First-principles data

crystal & space group & case & functional & calculated lowest direct bandgap [eV] & measured \\
\hline
In4S2Te3Se & P1 & under biaxial strain of +1% in the (010) plane & DD-RSH-CAM & 2.174 & - \\
PbCl2-type SrF2 & - & - & r2SCANh & 9.143 & - \\
pyrochlore Ca2Ta2O7 & - & under 2.5 GPa & HSE06 & 3.798 & - \\
InGaS3 & Cmc2_1 & - & HSE12+SOC & 3.251 & InGaS3 (P61): band gap = 2.73 eV (imaging spectroscopic ellipsometry) \\